Calculated properties

Task: estimate the HSE06 result for lead tungstate (space group I41/amd, No. 141).
Answer: formation enthalpy -1.9 eV atom⁻¹
Experimentally, PbWO4 (I41/a) has a formation enthalpy of -1121 kJ/mol (298 K, Kubaschewski's thermochemical tables).

Task: estimate the LDA result for Ga4Se3S (space group P63mc).
Answer: hole effective mass (harmonic mean over directions) 0.276 m_e

Task: estimate the rev-vdW-DF2 result for Ge3Si2C3 (space group P-6m2, No. 187).
Answer: calculated band gap Eg 0.0 eV

Q: What does PBEsol give for the Fe-Co-Ni compound Fe5Co2Ni (space group Cmm2, No. 35) (uniaxially strained by -1% along [100])?
A: The lattice parameter a is 2.782 Å, the cell parameter along the b axis is 3.944 Å, the cell length c is 15.82 Å, the mass per unit volume is 8.723 g/cm3, the mean nearest-neighbour (NN) spacing is 2.409 Å and the d_min(Fe–first shell) is 2.405 Å.